Computed values

Formula & Symmetry & Method & Result & lab value \\
\hline
BiLaPd & No. 216 & r2SCAN+rVV10 & lattice parameter a 6.888 Å & a = 6.82 Å \\
cubic CaZrO3 & Pm-3m & PBE & lattice parameter a 4.136 Å & a = 4.02 Å (diffraction) \\
TiBr4 & Pa-3 & PBE+D3 & lattice parameter a 11.135 Å & a = 11.27 Å (D1_1 (SnI4 type), diffraction) \\
rock-salt VN & Fm-3m & r2SCAN+D4 & lattice parameter a 4.133 Å & a = 4.13 Å (NaCl type) \\
beta-O$_{2}$Pb & - & r²SCAN & lattice parameter a 4.993 Å; length of lattice vector c 3.407 Å & a = 4.93, c = 3.37 Å (rutile) \\
Ru$_{2}$Si$_{2}$U & No. 139 & SCAN & lattice parameter a 4.149 Å; length of lattice vector c 9.471 Å & a = 4.124, c = 9.582 Å (diffraction) \\
orthorhombic thallium titanyl phosphate & Pna2$_1$, No. 33 & HSEsol & lattice parameter a 12.850 Å; unit-cell edge length b 6.445 Å; length of lattice vector c 10.485 Å & a = 12.906, b = 6.468, c = 10.519 Å (293 K, diffraction, on the paper's own axes) \\
strontium hexaferrite (Fe$_{12}$O$_{19}$Sr) & - & PBE+U & lattice parameter a 5.957 Å; length of lattice vector c 23.311 Å & a = 5.86, c = 23.03 Å (magnetoplumbite, 298 K) \\
F$_{4}$OW & No. 2 & vdW-DF3-opt2 & lattice parameter a 5.044 Å; unit-cell edge length b 8.617 Å; length of lattice vector c 8.644 Å; interaxial angle alpha 112.53 degrees; β 93.80 degrees; γ 93.91 degrees & - \\
beryl (Al$_{2}$Be$_{3}$O$_{18}$Si$_{6}$) & - & vdW-DF3-opt2 & lattice parameter a 9.269 Å; length of lattice vector c 9.247 Å & a = 9.21, c = 9.2 Å (beryl) \\
B2 GaNi & - & BEEF-vdW & lattice parameter a 2.936 Å & a = 2.879 Å (β, CsCl type) \\
LiNO3 & R-3c & optB88-vdW & lattice parameter a 4.698 Å; length of lattice vector c 14.970 Å & a = 4.692, c = 15.206 Å (calcite type (NaNO3 structure), hexagonal cell, 293 K) \\
B2 AlPd & - & HSE06+D3 & lattice parameter a 3.005 Å & a = 3.036 Å (β) \\
As$_{2}$In$_{2}$Sr & No. 194 & rVV10 & lattice parameter a 4.326 Å; length of lattice vector c 18.349 Å & a = 4.222, c = 18.11 Å (hexagonal EuIn2P2 type, single crystal, 200 K, single-crystal X-ray diffraction) \\
F$_{3}$In & No. 167 & vdW-DF-cx & lattice parameter a 5.272 Å; length of lattice vector c 14.675 Å & a = 5.419, c = 14.43 Å (VF3 type) \\
TiOCl & Pmmn & HSEsol & lattice parameter a 3.355 Å; unit-cell edge length b 3.751 Å; length of lattice vector c 8.500 Å & a = 3.354 Å (295 K, powder X-ray Rietveld refinement, on the paper's own axes) \\